Simulation summary

Au3 C6 Cs1 N6 Pd1 (space group P312, #149) by PBEsol => enthalpy of formation 0.37 eV/atom
Al1 Ni9 Sn2 (space group I4/mmm, #139), ordered, space group I4/mmm, 56% unlike pairs by GAM (remark: doubtful: it includes the strain energy of another functional's geometry) => enthalpy of formation -0.33 eV/atom
Ru2Si3 (space group P-3m1) by SCAN (remark: doubtful: it includes the strain energy of another functional's geometry) => enthalpy of formation -0.42 eV/atom
Cd1 Mg1 O4 Pb2 (space group Pmm2, #25), lattice parameters set to MgCdSn2O4 values by rev-vdW-DF2 => calculated minimum direct band gap 1.107 eV
Sc4AuAg2Cd (space group R-3m), +3% uniaxial strain along [0001] by WC => electronic density of states near the Fermi level (within about 0.2 eV) 0.907 states/eV per atom
Pb5CdSeTe5 (space group P3m1), -0.8% biaxial strain in the (0001) plane by PBEsol => average volume per atom 31.2 Å3/atom
Cr3 N5 Nb2 (space group P-6m2, #187) by PET-OMat-S (machine-learned potential) => K_0 276 GPa
AgAu2CuIn2 (space group P3m1) by PET-OMat-S (machine-learned potential) => minimum optical phonon frequency ω_min at the Γ point (imaginary modes negative) 28.68 cm^-1
Hf1 In2 Mg1 O6 (space group R-3, #148) by SevenNet-l3i5 (machine-learned potential) (remark: without LO-TO splitting) => highest Γ-point phonon frequency 660 cm^-1
V2Pt3 (space group Immm) by SCAN => electronic density of states near the Fermi level (within about 0.2 eV) 0.773 states/eV per atom
ordered SnS1.2Te0.8 (space group P3m1, #156), (0001)-plane biaxial strain: +0.8% by r2SCAN+D3(BJ) => average volume per atom 26.8 Å3/atom
cubic LaFeO3 (space group Pm-3m) by PBEsol (remark: doubtful) => enthalpy of formation -2.49 eV/atom; vs expt.: LaFeO3 (Pnma): formation enthalpy -1351 kJ/mol (compiled experimental thermochemistry)
Au1 Cu1 (space group Pm-3m, #221) by sX-LDA => average volume per atom 14.6 Å3/atom; vs expt.: Au1 Cu1 (P4/mmm): volume 14.39 Å³/atom (diffraction)
S2 Ti1 (space group P42/nmc, #137) by r2SCAN+D3(BJ) => calculated minimum direct band gap 2.003 eV
Nb1 O4 Ti1 (space group I-4m2, #119) by CHGNet 0.3.0 (machine-learned potential) => average volume per atom 12.6 Å3/atom
HfCrN (space group P4/nmm), -1% uniaxial strain along [001] by r²SCAN => lattice parameter a 3.109 Å, unit cell dimension c 7.293 Å, ρ 11.52 g/cm3, mean NN distance 2.111 Å, distance from chromium to the closest atom in its first coordination shell 2.062 Å, maximum first-shell bond length around chromium 2.062 Å
O6 Pb3 Sc2 (space group I4/mmm, #139) by PBEsol (remark: without LO-TO splitting) => highest Γ-point phonon frequency 597 cm^-1
YCuTe2 (space group P-3m1) by PET-OMat-S+D3(BJ) (machine-learned potential) => K_0 63 GPa
As4SeS (space group P-3m1) by optPBE-vdW => enthalpy of formation -0.04 eV/atom
Mg6 S3 Se1 Te2 (space group Cm, #8) by LDA => calculated bandgap 1.70 eV
C6 N6 O3 (space group P21/c, #14), under 2 GPa pressure by HSE06+D3(BJ) => calculated minimum direct band gap 5.075 eV
Al4 Cu1 La2 Pd3 (space group P-4m2, #115) by PBEsol+SOC (remark: doubtful) => electronic density of states near the Fermi level (within about 0.2 eV) 0.712 states/eV per atom
Al2 C6 Cl10 N2 Te4 (space group P-1, #2) by rVV10 (remark: without LO-TO splitting) => highest Γ-point phonon frequency 1471 cm^-1
Co2 Ni1 Pt1 (space group Pmmm, #47) by r²SCAN => element-resolved orbital moment for the most magnetic element 0.086 Bohr magnetons, ν (Hill average) 0.315, longitudinal acoustic velocity (polycrystalline average) 5.241 km s⁻¹, shear sound speed (polycrystalline) 2.725 km s⁻¹, θ_D from elastic constants 395.9 K
27H-SiC, [11-20] axis strained uniaxially by -0.5% by PBEsol => calculated bandgap 1.80 eV; vs expt.: unstrained SiC (phase not stated): band gap 3.0 eV (298 K)
CrWB8 (space group Pmn21), at 4 GPa by r2SCAN-L => electronic density of states near the Fermi level (within about 0.4 eV) 0.122 states/eV per atom
LaPdInGa2 (space group Imm2) by PET-OMat-S (machine-learned potential) => K_0 74 GPa
Hf3 O8 W1 (space group P-4m2, #115) by SevenNet-0 (machine-learned potential) => K_0 157 GPa
Ta2Ir5RuGe4 (space group I4/mmm), +0.8% biaxial strain in the (001) plane by PET-MAD-S 1.6 (machine-learned potential) => E_strain 1.911 meV/atom, mean in-plane stress σ_∥ (positive = tensile) 2.609 GPa
antipolar orthorhombic ZrO2, (001)-plane biaxial strain: -1.6% by PET-OMAD-S (machine-learned potential) => E_strain 6.210 meV/atom, mean in-plane stress σ_∥ (positive = tensile) -5.577 GPa
S2 Ta1 (space group R-3m, #166), [0001] axis strained uniaxially by -1% by rev-vdW-DF2 => average volume per atom 19.2 Å3/atom; vs expt.: unstrained S2 Ta1 (Fmm2): volume 35.06 Å³/atom (diffraction)
Cu3 Ga2 Sn1 (space group Amm2, #38) by BEEF-vdW => electronic density of states near the Fermi level (within about 0.2 eV) 0.364 states/eV per atom